Calculated properties

Task: estimate the r2SCAN meta-GGA result for pyrite-type OsS$_{2}$.
Answer: cell volume per atom 15.0 Å^3/atom
As measured, it has a volume of 14.79 Å³/atom (diffraction).

Task: estimate the MACE-MPA-0 (machine-learned potential) result for Al$_{6}$Sb$_{2}$PAs$_{3}$ in Cm, #8.
Answer: cell volume per atom 24.7 Å^3/atom

Task: estimate the DFT-LDA result for In$_{8}$Ga$_{2}$PNAs$_{8}$ in C2, #5.
Answer: cell volume per atom 24.9 Å^3/atom

Q: What does DFT-LDA give for the tungsten carbide WC in Fm$\bar{3}$m, #225?
A: The cell volume per atom is 10.2 Å^3/atom.
When WC (P-6m2) is measured, the volume is 10.38 Å³/atom (diffraction).

Task: estimate the DFT (PBEsol) result for Al$_{3}$InP$_{3}$As in Amm2, #38.
Answer: cell volume per atom 22.2 Å^3/atom

Task: estimate the DFT (PBEsol) result for the cesium tin telluride Cs$_{4}$SnTe$_{4}$ in P$\bar{4}$3m, #215.
Answer: cell volume per atom 48.9 Å^3/atom

Q: What does DFT (PBEsol) give for Zn$_{4}$SnGeSi$_{2}$O$_{12}$ in R3, #146?
A: The cell volume per atom is 9.9 Å^3/atom.

Q: What does PET-OMat-S (machine-learned potential) give for the tin germanide SnGe in P6$_{3}$mc, #186?
A: The cell volume per atom is 30.1 Å^3/atom.